Within r²SCAN, the MoGeSi(110) surface in #107 (slab thickness = 11.5 Å) is found to have a work function of 4.1 eV.

A (010) surface slab of Fe2Co (~8 Å thick ({110} of the parent cubic lattice), outermost Fe replaced by Ru) was studied in PBEsol, where its mean distance to the nearest neighbour equals 2.404 Å, its height between the outermost atoms equals 7.163 Å and its distance from a replaced site to the nearest atom of the rest of the film equals 2.426 Å.

A Sb atom occupying a Ge lattice site (next to 1 Ge and 3 Si) in Ge3Si3C2 in #156 (substituted fraction x = 1/12) was studied in PBE, where its substitution energy equals 1.2 eV.

the Mg4TeSe3(11-20) surface in #160 (slab thickness = 4.3 Å) was studied in SCAN (remark: doubtful: it includes the strain energy of another functional's geometry), where its surface energy equals 0.4 J/m2.

Within PBE, Nb4AsP3 in #8 is found to have a volume of 16 Å³/atom.

Within PBEsol, KFe2As2 in #139 is found to have a lattice constant a of 3.682 Å, a lattice constant c of 13.93 Å, a density of 5.284 g/cm³, a mean distance to the nearest neighbour of 2.522 Å and a shortest distance between two atoms of 2.321 Å. As measured, KFe2As2 (I4/mmm) has a = 3.842, c = 13.861 Å (ThCr2Si2 type, X-ray diffraction).

Within PBEsol, a Ti atom occupying a Ga lattice site in monoclinic GaAlO3 (with 16.7% titanium) is found to have a calculated widest gap near the Fermi level of 3.389 eV and a calculated gap between filled and empty levels of 0.000 eV. Experiment gives GaAlO3 (alloy, R-3c) a band gap of 6.45 eV (film, XPS energy-loss onset).

the PbSnSSe(11-20) surface in #160 (slab thickness = 8.4 Å) was studied in WC, where its ionization energy equals 4.5 eV.

BiSbI6 in #146 was studied in PBEsol (remark: doubtful: it includes the strain energy of another functional's geometry), where its energy of mixing from BiI3 and SbI3 in the R-3 structure equals 0.378 meV/atom.

C substituting for N (site 2 of 4) in GaAl3N4 in Pm (1 in 16) was studied in PBEsol, where its substitution energy equals 4.6 eV.

In2NP in #160 was studied in r²SCAN, where its density of states within about 0.4 eV of the Fermi level equals 0.089 states/eV per atom.

Within HSE06, the (010) surface of Ge2Sb2Te5 in Cm (6.1 Å film) is found to have a calculated smallest direct gap of 0.993 eV. Experimentally, bulk Ge2Sb2Te5 (hexagonal, P-3m1) has an optical gap of 0.5 eV.

The (001) surface of Mo4GaSe8 in F-43m (15.2 Å film) was studied in PBEsol, where its work function equals 4.9 eV.

Within PBEsol, Hf4Sc2FeSb2 in #38 is found to have a density of 10.09 g/cm³, a mean distance to the nearest neighbour of 2.740 Å, a lattice constant a of 3.624 Å, a lattice constant b of 13.08 Å, a lattice constant c of 7.657 Å and a mean distance from Sc to its 2 nearest neighbours of 2.625 Å.

Within PBE+D3(BJ), VPtSe2Te2 in #8 is found to have a calculated band gap of 0.0 eV.

Within PBE+D3(BJ), Si substituting for Ga (next to 1 Ga and 3 Te) in Ga2TeSe in P-6m2 (1 in 16) is found to have a lattice constant a of 3.937 Å, a lattice constant c of 16.28 Å, a mean distance from the doped site to its 4 nearest neighbours of 2.551 Å and a change in volume per atom of -0.853 %.

Within PET-MAD-S 1.6 (machine-learned potential), the (110) surface of fluorite CdF2 in Fm-3m (15.2 Å film) is found to have a surface energy of 0.7 J/m2.

A P atom occupying a S lattice site (site 1 of 3) in Pt4S3Se5 in #156 (substituted fraction x = 1/9) was studied in r2SCAN+D3(BJ), where its lattice constant a equals 3.678 Å, its lattice constant c equals 19.96 Å, its mean distance from the doped site to its 3 nearest neighbours equals 2.388 Å and its change in volume per atom equals -2.996 %.

the D023 ZrAl3(100) surface in #139 (slab thickness = 4.0 Å) was studied in PBEsol (remark: doubtful), where its density of states within about 0.2 eV of the Fermi level equals 0.688 states/eV per atom.

InGa3N2As2 in #38 was studied in PBE+D3(BJ), where its density of states within about 0.4 eV of the Fermi level equals 0.155 states/eV per atom.

Within PBEsol, Cd3ZnSe4 in #215 is found to have a volume of 27 Å³/atom.

Within PBE, the (100) surface of Pd2GeSi in Pmn21 (7.0 Å film) is found to have a surface energy of 1.1 J/m2.

antifluorite K2Te was studied in HSE06@PBE, where its calculated band gap equals 2.9 eV.

NaLi2CuTiSe4 in #111 was studied in PBE, where its volume equals 25 Å³/atom.